{"formula": "ordered CdGe0.5Si0.5N2", "sg": "#121", "xc": "TASK", "mean electron effective mass [electron masses]": 0.20}
{"formula": "wolframite-type MnMoO4", "xc": "r2SCAN+SOC", "largest spin moment on one atom [μB]": 4.390, "largest orbital moment on one atom, in size [μB]": 0.006}
{"formula": "Ta6Te3S", "sg": "Amm2", "case": "at 2 GPa", "xc": "r2SCAN+D3(BJ)", "lattice constant a [Å]": 4.806, "lattice constant b [Å]": 4.815, "lattice constant c [Å]": 17.92, "density [g/cm³]": 12.02, "mean distance to the nearest neighbour [Å]": 2.738, "shortest distance from Ta to its first shell of neighbours [Å]": 2.561}
{"formula": "KMg2Zn2Bi3", "sg": "#166", "xc": "PBEsol", "volume [Å³ per atom]": 29.7}
{"formula": "RbCrSe2", "sg": "#166", "xc": "LDA", "volume [Å³ per atom]": 23.2}
{"formula": "In2GaTe2S", "sg": "#99", "case": "3 GPa", "xc": "r2SCAN+D3(BJ)", "change in volume [%]": -7.717}
{"formula": "In2F3", "sg": "C2/m", "case": "+1.5% biaxial strain in the (001) plane, other dimensions held", "xc": "HSE06", "mean distance to the nearest neighbour [Å]": 2.230, "shortest distance from F to its first shell of neighbours [Å]": 2.157, "longest distance from F to its first shell of neighbours [Å]": 2.952}
{"formula": "Rb3K2LiSb2", "sg": "R-3m", "xc": "r²SCAN", "formation energy [eV per atom]": -0.57}
{"formula": "WC-type RuB", "case": "uniaxially strained by +1.6% along [11-20]", "xc": "OFR2", "volume [Å³ per atom]": 10.1}
{"formula": "AgCo7", "sg": "P-6m2", "xc": "PBEsol", "formation energy [eV per atom]": 0.19}
{"formula": "MnFe14Co", "sg": "#65", "xc": "PBEsol", "density of states within about 0.4 eV of the Fermi level [states/eV per atom]": 0.987, "spin polarisation near the Fermi level [%]": 31.28, "largest spin moment on one atom [μB]": 2.293}
{"formula": "ordered Al0.5In0.5SiS3", "sg": "#149", "xc": "LDA", "volume [Å³ per atom]": 19.8}
{"formula": "LaSb", "sg": "#123", "xc": "optB86b-vdW", "formation energy [eV per atom]": -1.06, "experimental value": "LaSb (Fm-3m): formation enthalpy -1.353 eV/atom (300 K, direct-reaction isoperibol calorimetry)"}
{"formula": "La2Pt4InSn3", "sg": "#115", "xc": "MS2", "volume [Å³ per atom]": 22.2}
{"formula": "L12 PtNi3", "sg": "#221", "case": "-1% (111) biaxial strain", "xc": "MACE-MPA-0 (machine-learned potential)", "energy relative to the unstrained cell [meV/atom]": 3.360, "mean in-plane stress, positive in tension [GPa]": -4.515}
{"formula": "Ti4Pt5Pd", "sg": "#123", "xc": "PET-MAD-S 1.6 (machine-learned potential)", "volume [Å³ per atom]": 15.4}